First-principles data

When B$_4$SbP$_3$ (P-43m, No. 215) is calculated with PET-OMat-S (machine-learned potential), the volume per atom is 13.2 Å³ per atom.
When Ta4Nb4As3P5 (Pm) is calculated with r²SCAN+rVV10, the density of states N(E) averaged over approximately E$_F$ ± 0.4 eV is 0.200 states/eV per atom.
We ran MACE-MPA-0 (machine-learned potential) on omega-phase Ti (biaxial ε$_∥$ = +1.6%, (11-20) plane) and found that its strain energy per atom is 5.649 meV/atom and its mean in-plane stress σ$_∥$ (positive = tensile) is 3.292 GPa.
When ordered In$_{0.4}$Ga$_{0.6}$As (C2, No. 5) (under uniaxial strain of -3.6% in the [100] direction) is calculated with GGA-PBEsol, the volume per atom is 24.4 Å³ per atom.
We ran GGA-PBE on anatase TiO$_2$ (biaxial ε$_∥$ = +2.4%, (001) plane) and found that its average electron effective mass is 0.60 m₀. In experiments on unstrained TiO2 (anatase, I41/amd), the electron mass is 1 m_e (approximate).
We ran PBE0 on YPb2TaO6 (Amm2) (+3% uniaxial strain along [010]) and found that its computed smallest direct gap is 4.745 eV.
When 39R-SiC (R3m, No. 160) (under uniaxial strain of +0.75% in the [0001] direction) is calculated with GGA-PBEsol, the lattice parameter a is 3.079 Å, the lattice constant c is 98.97 Å, the D$_{calc}$ is 3.196 g/cc, the average nearest-neighbor distance ⟨d$_{NN}$⟩ is 1.888 Å, the minimum distance from Si to its nearest neighbors is 1.887 Å and the longest Si–neighbour distance in the first coordination sphere is 1.905 Å. In experiments on unstrained SiC (33R, R3m), a = 3.08, c = 83.1 Å. In experiments on unstrained SiC (4-layer polytype, P63mc), the density is 3.21 g/cm³ (ceramic, sintered, mixed 4H/6H, powder with 0.6 wt% O).
We ran DFT-LDA on ZrSiO$_4$ (Cmmm, No. 65) and found that its volume per atom is 10.1 Å³ per atom. In the lab, ZrSiO4 (I41/amd) shows a volume of 10.99 Å³/atom (diffraction).